## Cu3PS4 (space group Pmn21), -1% biaxial strain in the (010) plane
PBEsol results
volume per atom: 17 Å^3/atom
lab value: unstrained Cu3PS4 (Pmn21): volume 17.52 Å³/atom (diffraction)

## Li2PtO3 (space group C2/m), at 5 GPa
PBEsol results
volume per atom: 9 Å^3/atom

## Sr-Au-Cu-Sn compound SrAu2CuSn (space group #119)
r2SCAN results
volume per atom: 22 Å^3/atom

## GaAl3P3As (space group R3m)
r2SCAN results
volume per atom: 21 Å^3/atom

## Pd3Ag (space group C2/m)
HSE06 results
volume per atom: 16 Å^3/atom

## Nb5VIn2 (space group I4/mmm)
PBEsol results
volume per atom: 18 Å^3/atom

## SnAg2BaS2Te2 (space group #5)
r2SCAN results
volume per atom: 30 Å^3/atom

## CsCl-type RuV, -3% biaxial strain in the (111) plane
LDA results
volume per atom: 13 Å^3/atom
lab value: unstrained RuV (Pm-3m): volume 13.50 Å³/atom (diffraction)

## In4AsP2Te (space group #65)
PBEsol results
volume per atom: 23 Å^3/atom

## ordered Sc0.25In0.25Ga0.5N (space group #10), +2% uniaxial strain along [001]
r2SCAN results
volume per atom: 11 Å^3/atom

## SnZnCu2S2Se2 (space group #42)
LDA results
volume per atom: 20 Å^3/atom

## Pt4Se3S (space group I-42m)
SG4 results
volume per atom: 20 Å^3/atom

## MoSbBi (space group I4/mmm), at 4 GPa
rVV10 results
volume per atom: 25 Å^3/atom

## La3H2FCl6 (space group Cm)
BLYP+D3 results
volume per atom: 23 Å^3/atom

## lead bismuth titanium oxide PbBi2TiO6 (space group #146)
PBEsol results
volume per atom: 15 Å^3/atom

## Ir-Ni compound Ir4Ni (space group #166)
HISS results
volume per atom: 13 Å^3/atom

## barium silicide BaSi2 (space group #191), -2% biaxial strain in the (11-20) plane
r2SCAN results
volume per atom: 25 Å^3/atom
lab value: unstrained BaSi2 (P6/mmm): volume 26.87 Å³/atom (diffraction)

## barium titanium sulfide BaTiS3 (space group #99)
HSE06 results
volume per atom: 22 Å^3/atom
lab value: BaTiS3 (P63/mmc): volume 22.92 Å³/atom (diffraction)

## Nb-V-Re compound NbVRe2 (space group #225)
r2SCAN results
volume per atom: 15 Å^3/atom

## La-Ag-Au-Al compound La8AgAuAl2 (space group #139)
PET-OMat-S (machine-learned potential) results
volume per atom: 31 Å^3/atom

## indium selenide In2Se3 (space group #8)
PET-MAD-S 1.6+D3(BJ) (machine-learned potential) results
volume per atom: 26 Å^3/atom
lab value: In2Se3 (R-3m): volume 27.85 Å³/atom (diffraction)

## W-Nb-Mo compound W8NbMo (space group #2)
PET-OMat-S (machine-learned potential) results
volume per atom: 16 Å^3/atom

## RaN2 (space group C2/c)
r²SCAN+SOC results
volume per atom: 20 Å^3/atom

## MnScAsO (space group #129), -0.5% biaxial strain in the (001) plane
PBEsol results
volume per atom: 14 Å^3/atom

## InZnAsSe (space group #160)
PET-OMAD-S (machine-learned potential) results
volume per atom: 26 Å^3/atom

## BiIn2PO8 (space group #71)
r2SCAN results
volume per atom: 12 Å^3/atom

## AlScCO (space group #186), +1.6% uniaxial strain along [1-100]
PBEsol results
volume per atom: 12 Å^3/atom
lab value: unstrained AlScCO (R-3m): volume 11.55 Å³/atom (293 K, diffraction)

## HfGeO4 (space group Cmmm), +1% biaxial strain in the (001) plane
MACE-MPA-0 (machine-learned potential) results
volume per atom: 11 Å^3/atom
lab value: unstrained HfGeO4 (I41/a): volume 10.34 Å³/atom (diffraction)

## InSb3P2As2 (space group #8)
PET-OMAD-S (machine-learned potential) results
volume per atom: 27 Å^3/atom

## niobium hafnium tantalum carbide NbHfTaC3 (space group #44)
HSEsol results
volume per atom: 11 Å^3/atom

## ScCl3 (space group R-3)
rVV10 results
volume per atom: 26 Å^3/atom
lab value: volume 26.11 Å³/atom (293 K, diffraction)

## niobium oxide NbO (space group #221), +1% biaxial strain in the (110) plane
r²SCAN+D3(BJ) results
volume per atom: 13 Å^3/atom
lab value: unstrained NbO (Pm-3m): volume 12.44 Å³/atom (diffraction)